Simulation summary

PBE+D3 gives hausmannite (Mn3O4) (remark: D3 may have made this false) a compression modulus of 127 GPa. In the lab, Mn3O4 (I41/amd) shows a bulk modulus of 137.4 GPa. B3LYP predicts that tetragonal GeO2 has a compression modulus of 229 GPa. Experiment gives GeO2 (P42/mnm) a bulk modulus of 258 GPa (rutile, K' assumed 7). BEEF-vdW gives chalcopyrite-type ZnSiP2 a compression modulus of 84 GPa. As measured, it has a bulk modulus of 97.5 GPa (powder). r2SCAN+D3 gives tetragonal Ni3P a compression modulus of 228 GPa. In experiments on it, the bulk modulus is 195 GPa (schreibersite, 298 K, isothermal, third-order Birch-Murnaghan fit, powder and single-crystal data, synchrotron XRD compression). revTPSS predicts that B2 CsCl has a compression modulus of 15 GPa. Experiment gives CsCl (Pm-3m) a bulk modulus of 18.3 GPa (single crystal, 293 K, from single-crystal elastic constants). PBE0 gives NaCl-type CsH a compression modulus of 10 GPa. Experimentally, it has a bulk modulus of 8 GPa (NaCl structure). revPBE gives half-Heusler ZrNiSn in F-43m a compression modulus of 116 GPa. LAK predicts that LaB6 in Pm-3m has a compression modulus of 178 GPa. As measured, it has a bulk modulus of 170 GPa (200 K, from elastic constants). r2SCAN+D4, Reuss's bound, as under hydrostatic pressure predicts that MnBi2Te4 in R-3m has a compression modulus of 28 GPa. r2SCAN+D4 gives LaPO4 in P21/c a compression modulus of 120 GPa. Experimentally, LaPO4 (P21/c) has a bulk modulus of 99 GPa (monazite). GGA-PBEsol gives scheelite-type WBaO4 a compression modulus of 63 GPa. In the lab, it shows a bulk modulus of 57 GPa (scheelite, powder x-ray diffraction under pressure). PET-OMat, Reuss's bound at 300 K, on a structure that the potential relaxed and DFT didn't predicts that gahnite (Al2ZnO4) has a compression modulus of 182 GPa. As measured, Al2ZnO4 (Fd-3m) has a bulk modulus of 209 GPa (gahnite, single crystal, adiabatic, natural crystal, ultrasonic).